First-principles data

* vanadium molybdenum germanide (V₃Mo₃Ge₂) (space group #155): r2SCAN volume per atom 14 A^3/atom
* MnZnSi₂O₆ (space group #15): HSE06 volume per atom 12 A^3/atom
* rhombohedral Al₄C₃ (space group #166): rev-vdW-DF2 volume per atom 12 A^3/atom; vs lab value: volume 11.42 Å³/atom (diffraction)
* calcium lanthanum fluoride (Ca₇LaF₁₆) (space group #225): PBE0 volume per atom 14 A^3/atom
* praseodymium gallium niobium oxide (Pr₇GaNb₈O₃₂) (space group #5): r2SCAN volume per atom 13 A^3/atom
* AgBi2S3Cl (space group P21/m): r2SCAN+rVV10 volume per atom 23 A^3/atom; vs lab value: volume 23.39 Å³/atom (diffraction)
* NaRbSe₂O₇ (space group #2): r2SCAN volume per atom 16 A^3/atom
* B6As (space group R-3m): r2SCAN volume per atom 9 A^3/atom